Calculated properties

We ran r²SCAN on Br6CsDyLiRb (Pmmm) and found that its largest spin moment on one atom is 4.798 μB.
We ran HSE06+D3(BJ) on ordered TiPtSe2.5Te1.5 (P3m1) (remark: doubtful: the run may have ended in a false, metastable or unconverged electronic or spin state) and found that its largest spin moment on one atom is 0.178 μB.
When CrKO8S2 (P-3) is calculated with r2SCAN+rVV10, the largest spin moment on one atom is 2.567 μB.
When FeOPdTe (101) (P4/nmm) (7.0 Å thin film) is calculated with HISS, the largest spin moment on one atom is 3.728 μB.
We ran GGA-PBEsol on a neutral vacant Y site (Va_Y) in LiPo2Y (R-3m) (28-atom simulation cell) and found that its largest spin moment on one atom is 0.077 μB.
When Br6Li2Re (P-31m) is calculated with r²SCAN (remark: not the ground state), the largest spin moment on one atom is 2.201 μB.
When a sheet of NiCO5 (P1) (1 layer) is calculated with HSE (remark: doubtful: the run may have ended in a false, metastable or unconverged electronic or spin state), the largest spin moment on one atom is 1.592 μB and the hole mass (harmonic mean over directions) is 1.885 m_e.
When CoO3Te (001) (Pnma) (10.5 Å thin film) is calculated with GGA-PBEsol (remark: not the ground state), the largest spin moment on one atom is 2.464 μB.
When GeMnRhTi (110) (F-43m) (8.4 Å thin film) is calculated with PBEsol+SOC, the largest spin moment on one atom is 2.721 μB and the largest orbital moment on one atom, in size is 0.031 μB.
We ran HSE on BaEr2NiO5 (Immm) and found that its largest spin moment on one atom is 2.974 μB. As measured, it has an ordered moment of 7.9 μB (for Er, 4 K, neutron powder diffraction).
When Nb-site Ru (Ru_Nb) in ferroelectric LiNbO3 (1 of 8 replaced) is calculated with r²SCAN (remark: doubtful), the largest spin moment on one atom is 1.649 μB.
When orthorhombic perovskite CuO3Se is calculated with mTASK, the largest spin moment on one atom is 0.684 μB. In the lab, CuO3Se (monoclinic, P21/c) shows an ordered moment of 0.46 μB (for Cu, 1.5 K, neutron diffraction).
When Ag2AlMn2S6 (110) (C2/m) (9.7 Å thin film) is calculated with r²SCAN, the largest spin moment on one atom is 3.581 μB.
We ran r²SCAN on Gd2SiO5 (P21/c) and found that its largest spin moment on one atom is 6.871 μB.
We ran r²SCAN on La-site Cd (Cd_La) in rhombohedral perovskite GaLaO3 (1 of 8 replaced) and found that its largest spin moment on one atom is 0.070 μB.
When a (110)-oriented film of I3InMn (around 8 Å in thickness, indices relative to the ordered structure's axes, outermost I exchanged for Cl) is calculated with HSE12 (remark: doubtful: the result may have an error that comes from the set-up or the analysis), the largest spin moment on one atom is 4.388 μB.
When 1T-Li2NiO2 (0001) (14.8 Å thin film) is calculated with r²SCAN, the largest spin moment on one atom is 1.626 μB.
We ran TM on a neutral vacant Cs site (Va_Cs) (11-fold site) in Cs2Sb (Pnma) (48-atom simulation cell) (remark: doubtful: the result may have an error that comes from the set-up or the analysis) and found that its largest spin moment on one atom is 0.042 μB.
When MgO10V4 (P-1) is calculated with vdW-DF-cx, the largest spin moment on one atom is 0.883 μB.
We ran BEEF-vdW on GdSeO3Cl (Pnma) and found that its largest spin moment on one atom is 6.758 μB.
When Pt2S6V (P-3m1) is calculated with M06-SX, the largest spin moment on one atom is 1.341 μB.
We ran HSE on Mn2N (P-31m) and found that its largest spin moment on one atom is 3.179 μB. When Mn2N (orthorhombic, Pbcn) is measured, the ordered moment is 1.6 μB (for Mn, 120 K).
We ran HSE on Co4MoNb (P-3m1) (remark: doubtful) and found that its largest spin moment on one atom is 2.090 μB.
We ran r²SCAN on Rh-site Bi (Bi_Rh) in F6MgRh (R-3) (1 of 4 replaced) and found that its largest spin moment on one atom is 0.630 μB.
When a neutral vacant Na site (Va_Na) in BiNaO6Ti2 (R3) (40-atom simulation cell) is calculated with GGA-PBEsol, the largest spin moment on one atom is 0.146 μB.
We ran HSE on Cl4FeLi (I-4) and found that its largest spin moment on one atom is 3.908 μB.
When cotunnite-type F2Mn (Pnma) is calculated with r²SCAN (remark: not the ground state), the largest spin moment on one atom is 4.476 μB. When F2Mn (rutile, P42/mnm) is measured, the ordered moment is 5 μB (for Mn).
We ran GGA-PBEsol on BaF6V (11-20) (R-3) (3.7 Å thin film) and found that its largest spin moment on one atom is 0.935 μB.
We ran LDA on a neutral Ga-on-Sb antisite (Ga_Sb) in ordered Ga0.75Al0.25P0.5Sb0.5 (C2) (32-atom simulation cell) and found that its largest spin moment on one atom is 0.001 μB.
When a neutral vacant Cu site (Va_Cu) in CuFe2S3 (Pnma) (24-atom simulation cell) is calculated with GGA-PBEsol (remark: doubtful), the largest spin moment on one atom is 0.394 μB.
When LaN4Sm3 (Pm-3m) is calculated with r2SCAN+SOC, the largest spin moment on one atom is 4.971 μB and the largest orbital moment on one atom, in size is 0.838 μB.
We ran r²SCAN on K2TlFeO4 (I-4) (remark: not the ground state) and found that its largest spin moment on one atom is 3.946 μB.